Computed values

## Sc2S3 (space group Fddd), Cu substituting for Sc (site 2 of 2), 1 in 16
r²SCAN results
energy of substitution: 6.8 eV

## Cs2SiH2F4(010) surface (space group C2/m), 8.8 Å thick film
HSE06 results
IP: 6.6 eV

## Rb2O, (10-10) slab, film thickness ~14 Å
HSE06 results
calculated E_g (direct): 0.917 eV

## LiGaO2 (space group I-42d), (110) surface, 9.5 Å film
WC results
IP: 6.3 eV

## TlO3Br (space group R3m)
r²SCAN results
remark: doubtful
directional harmonic mean hole mass ⟨1/m_h*⟩⁻¹: 1.322 m0

## Ta2VMo3 (space group P4/mmm), (110) surface, 8.9 Å film
LDA results
workfunction: 4.5 eV

## Pd2NiSn4 (space group R-3m), Ga dopant on a Sn site (GaSn) (7-fold site), 1 of 16 replaced
r²SCAN results
energy of substitution: -0.3 eV

## Ag2SnSe3 (space group Cmc21), (010) surface, 11.0 Å film
GGA-PBEsol results
surface energy: 0.2 J/m^2

## CuSiO3 (space group Pmma), Ti dopant on a Si site (TiSi), 12.5% Ti doping
HSE06+D3 results
remark: not the ground state
calculated largest eigenvalue gap in the neighborhood of the Fermi level: 3.763 eV
calculated energy gap between occupied and unoccupied states: 3.763 eV
total magnetization of the cell: 8 μB
highest spin magnetic moment among all atomic sites: 0.752 μB
experiment: undoped CuSiO3 (dehydrated dioptase, R-3): band gap = 3.52 eV (powder, 300 K, UV-VIS reflectance)

## Ba8GaFe3Se4 (space group Cm)
r²SCAN results
avg. distance from Ga to its 2 NNs: 2.607 Å
avg. distance from Fe to its 2 NNs: 2.442 Å

## Heusler TiCu2In (space group Fm-3m), neutral Ti-on-In antisite, 32-atom cell, from the pure elements
MS0 results
remark: doubtful: it includes the strain energy of another functional's geometry
E_f: 0.5 eV

## ZrNbGa (space group I4/mmm)
GGA-PBEsol results
bulk modulus B_0: 144 GPa

## Li2HgBr4 (space group P-42m), Ga dopant on a Hg site (GaHg), 1 of 4 replaced
PBEsol+D3(BJ) results
remark: doubtful
total magnetization of the cell: 0.380 μB
highest spin magnetic moment among all atomic sites: 0.059 μB

## TiAl2(010) surface (space group Pmmn), 3.7 Å thick film
LDA results
average DOS within approximately ±0.2 eV of the Fermi level: 1.182 states/eV per atom

## BaTiO3 (space group C2/m)
rigid-ion Morse (force field) results
atomic volume: 17 Å^3/atom
experiment: BaTiO3 (R3m): volume = 12.83 Å³/atom (diffraction)

## ThCl4 (space group I41/a), (101) surface, 11.5 Å film
GGA-PBEsol results
electron affinity: 4.3 eV